Computed values

| Formula | Symmetry | observed | Theory | Result |
|---|---|---|---|---|
| mcconnellite (cuprous chromite) | - | C11 = 242 GPa (experimental value quoted from Aktas et al.) | BEEF-vdW | modulus of elasticity in shear (isotropic) 53.1 GPa; isotropic modulus of elasticity E 142 GPa; Poisson's ratio (polycrystalline average) 0.334; elastic stiffness constant C11 196 GPa; elastic stiffness constant C12 63.4 GPa; elastic stiffness constant C13 116 GPa |
| KV2O4(IO3)3 | Ima2 | a = 14.136, b = 10.201, c = 8.064 Å (293 K, diffraction, on the paper's own axes) | revPBE | cell length a 13.899 Å; b 11.436 Å; c lattice constant 8.751 Å |
| Cu3SbSe4 | I-42m | formation enthalpy = -178.6 kJ/mol (298 K, EMF) | r²SCAN | E_f -0.24 eV/atom |
| cobalt chromite spinel | - | band gap = 2.5 eV (single crystal, 10 K, optical conductivity onset from reflectivity) | HSE06 | calculated energy band gap 3.90 eV |
| tetragonal magnesium fluoride | - | optical gap = 11.8 eV (single crystal, approximate one-photon absorption edge) | HSE06 | calculated energy band gap 9.36 eV |
| TlAgTe2 | I-4m2 | formation enthalpy = -71.51 kJ/mol (298 K, EMF) | RPBE | E_f -0.04 eV/atom |
| monazite-type strontium selenate | - | formation enthalpy = -1156 kJ/mol, or -1.997 eV/atom (monoclinic) | rev-vdW-DF2 | E_f -1.79 eV/atom |
| fluorite-type lanthanum dihydride | - | a = 5.666 Å (fluorite, 298 K) | optB88-vdW | cell length a 5.650 Å |